In the lab, KAuPSe3 (C2/m) shows a = 12.289, b = 7.21, c = 8.107 Å (single crystal, 298 K, single-crystal X-ray diffraction, on the paper's own axes).
Q: What does hybrid DFT (HSE06) give for KAuPSe3 (No. 12)?
A: The unit-cell parameter a is 12.50 Å, the lattice constant b is 7.383 Å, the c is 8.169 Å, the theoretical density is 4.866 g/cm^3, the average distance from each atom to its closest neighbor is 2.435 Å and the lattice angle β of the conventional cell is 114.1 degrees.